DFT results

Compound	Space group	Case	Theory	Remark	Result	expt.
gadolinium orthoferrite (GdFeO3)	-	-	r2SCAN	-	spin moment of Gd 6.85 μB; spin moment of Fe 3.80 μB	-
tetragonal Gd<sub>2</sub>CuO<sub>4</sub>	I4/mmm	-	r²SCAN+D3	in its own antiferromagnetic order	net moment 0.00 μB per atom	-
Zn3In2S6	P3m1	on the r2SCAN+rVV10 structure	DD-r²SCANH with spin-orbit coupling	-	calculated least direct gap 0.97 eV	band gap 2.8 eV (optical absorption)
orthorhombic LiBH<sub>4</sub>	-	-	PBEsol	-	energy of formation -0.34 eV per atom	formation enthalpy -0.33 eV/atom (298 K)